{"formula": "Ag3AsSe4", "sg": "Pmn21", "xc": "r2SCAN+rVV10", "mean atomic volume [A^3/atom]": 25}
{"formula": "FeHf4S8", "sg": "F-43m", "xc": "r2SCAN+rVV10", "mean atomic volume [A^3/atom]": 21}
{"formula": "ZrSiP", "sg": "P4/nmm", "xc": "r²SCAN", "mean atomic volume [A^3/atom]": 17}
{"formula": "SnWO4 (tin tungstate)", "sg": "P21/c", "measured": "SnWO4 (Pnna): volume 13.65 Å³/atom (diffraction)", "xc": "r²SCAN", "mean atomic volume [A^3/atom]": 14}